[DFT-PBEsol] L10 FeNi: density of electronic states g(E) within roughly 0.2 eV on either side of the Fermi level = 0.631 states/eV per atom, average electron speed at the Fermi level = 4.481 10⁵ m/s, spin polarisation in the vicinity of the Fermi level = -34.10 %, largest on-site spin moment = 2.560 μ_B [measured: FeNi (alloy, Fm-3m): ordered moment = 2.6 μB (for Fe, neutron diffuse scattering)]